Q: What does OFR2 give for InAu2Mg3 (No. 123)?
A: The volume is 18.8 Å³/atom.

Q: What does HSE06 hybrid DFT give for Rh2MnTa (No. 123) (remark: doubtful: it relaxed to a cell whose proportions differ from the given one's by over 8%)?
A: The theoretical band gap is 0.00 eV.

Q: What does DFT-LDA give for MgPb3S4 (P3m1)?
A: The volume is 29.3 Å³/atom.

Task: estimate the PBEsol+DMFT result for RuTa3 (No. 225).
Answer: largest lasting moment of a d shell in the paramagnet 0.083 μB, largest instantaneous moment of a d shell 1.538 μB and mass enhancement of the quasiparticles 1.036

Task: estimate the DFT-LDA result for Nb4AuC2S (P-6m2).
Answer: density of states within about 0.2 eV of the Fermi level 0.382 states/eV per atom

Q: What does DFT (PBEsol) give for MoIrRuNb (No. 47)?
A: The bulk modulus is 292 GPa.

Q: What does DFT (PBEsol) give for Ir2SrGe2 (No. 139)?
A: The resistivity times mean free path, ρλ (along c) is 14.83 10⁻¹⁶ Ω m².

Q: What does r2SCAN meta-GGA give for CuAg2Co (No. 123)?
A: The lowest optical phonon at the zone centre (negative if imaginary) is 85.95 cm⁻¹.

Q: What does PET-OMat-S (machine-learned potential) give for In4PAsSb2 (No. 25) (at 1.5 GPa)?
A: The volume is 31.1 Å³/atom.

Task: estimate the EAM (force field) result for purple gold (AuAl2) (ε_biax = +2.4% in the (001) plane, all other strains zero) (remark: without LO-TO splitting).
Answer: highest zone-center phonon frequency 182 cm-1

Task: estimate the rVV10 result for Cr2MoNbC2 (No. 99).
Answer: density of states within about 0.4 eV of the Fermi level 0.674 states/eV per atom

Task: estimate the r2SCAN0 result for Co2BaF6 (No. 162) (uniaxial ε_[11-20] = +2.4%, ε_⊥ = 0).
Answer: net magnetic moment 0.67 μB/atom

Q: What does r2SCAN meta-GGA give for Mo3Nb2Hf (No. 65)?
A: The density of states within about 0.2 eV of the Fermi level is 1.010 states/eV per atom.

Q: What does r2SCAN+SOC give for CoZn3N (No. 123)?
A: The net magnetic moment is 0.18 μB/atom.

Experimentally, unstrained CeCuGe (P63/mmc) has a saturation moment per atom of 0.4 μB (powder, 4.2 K, magnetization to 35 T extrapolated to zero field).
Task: estimate the HSE06 hybrid DFT result for CeCuGe (P63/mmc) (+1.6% biaxial strain in the (0001) plane, other dimensions held).
Answer: net magnetic moment 0.34 μB/atom

Q: What does PET-OMat-S+D3(BJ) (machine-learned potential) give for MgGaAlSeS2Te (P1)?
A: The formation energy is -0.89 eV/atom.